First-principles data

Task: estimate the PET-OMAD-S (machine-learned potential) result for Hg2ZnSeTe2 (Imm2) (-2.4% uniaxial strain along [100]).
Answer: average volume per atom 30.0 Å³ per atom

Task: estimate the PET-OMAD-S (machine-learned potential) result for MgZr₃N (Pmmm, orthorhombic) (under biaxial strain of -2.4% in the (100) plane).
Answer: average volume per atom 17.8 Å³ per atom

Task: estimate the hybrid DFT (HSE06) result for TaPd (P4/nmm, tetragonal) (under biaxial strain of -1.5% in the (001) plane).
Answer: average volume per atom 16.2 Å³ per atom

Task: estimate the HSEsol result for TaRu3Ge2 (P4/mmm) (+1.6% uniaxial strain along [001]).
Answer: average volume per atom 13.9 Å³ per atom

Q: What does MACE-MPA-0 (machine-learned potential) give for Sc₂IrCu (Fm-3m, cubic)?
A: The average volume per atom is 17.0 Å³ per atom.

In experiments on CsHgF3 (Pm-3m), the volume is 19.09 Å³/atom (diffraction).
Task: estimate the DFT (LDA) result for cubic perovskite CsHgF₃.
Answer: average volume per atom 18.2 Å³ per atom

When ZnAu (Pm-3m) is measured, the volume is 16.23 Å³/atom (diffraction).
Task: estimate the DFT-PBEsol result for ZnAu (R-3m, rhombohedral) (superlattice period 1 + 1).
Answer: average volume per atom 15.6 Å³ per atom

Q: What does PBEsol+SOC give for FrLi₃S₂ (P-3m1, trigonal)?
A: The average volume per atom is 31.8 Å³ per atom.

Q: What does DFT-PBEsol give for half-Heusler TiPtGe (under 10 GPa pressure)?
A: The average volume per atom is 16.4 Å³ per atom.

Experimentally, unstrained CaMoO4 (I41/a) has a volume of 12.98 Å³/atom (diffraction).
Q: What does DFT-PBEsol give for scheelite-type CaMoO₄ (I4₁/a, tetragonal) (-1% strain applied along the [001] axis)?
A: The average volume per atom is 12.7 Å³ per atom.

Q: What does PET-OMat-S (machine-learned potential) give for Al₄P₂AsSb (R3m, rhombohedral)?
A: The average volume per atom is 23.6 Å³ per atom.

Task: estimate the r2SCAN+rVV10 result for NiPtAl₂ (I-4m2, tetragonal).
Answer: average volume per atom 13.1 Å³ per atom